Simulation summary

[HSE06] Au2ZnSiSe2Te2 (C2): volume = 26.9 A^3/atom
[LDA] Hf2VRu (P4/mmm), with the lattice vectors of Hf2TaRu: electronic DOS in a window of about ±0.2 eV centered on the Fermi energy = 1.321 states/eV per atom, mean Fermi velocity ⟨v_F⟩ = 3.093 10⁵ m/s
[HSE06] Al2B2P3N (P3m1) (remark: doubtful: it includes the strain energy of another functional's geometry): formation energy from the elements = -0.53 eV/atom
[r2SCAN+rVV10] C6H14N8NiO2 (P2_1/c), P = 8 GPa: unit-cell parameter a = 4.905 Å, b = 6.347 Å, c-axis lattice parameter = 13.65 Å, calculated density = 2.259 g/cm3, mean nearest-neighbor separation = 1.162 Å, shortest H–neighbor distance in the first coordination shell = 1.011 Å [experiment: C6H14N8NiO2 (P21/c): a = 5.438, b = 6.677, c = 15.437 Å (single crystal, 100 K, single-crystal X-ray diffraction, on the paper's own axes)]